Benchmark for Ti2FeN (P63/mmc)

Lattice constant a. In the lab it is 3.007 Å (211 MAX phase, hexagonal, powder XRD). Calculations give 2.898 Å with DFT-PBEsol.